Calculated properties

SrV2O6 (Pnma); r2SCAN+rVV10; mean atomic volume: 12.2 A^3/atom; vs experimental value: volume 12.49 Å³/atom (diffraction)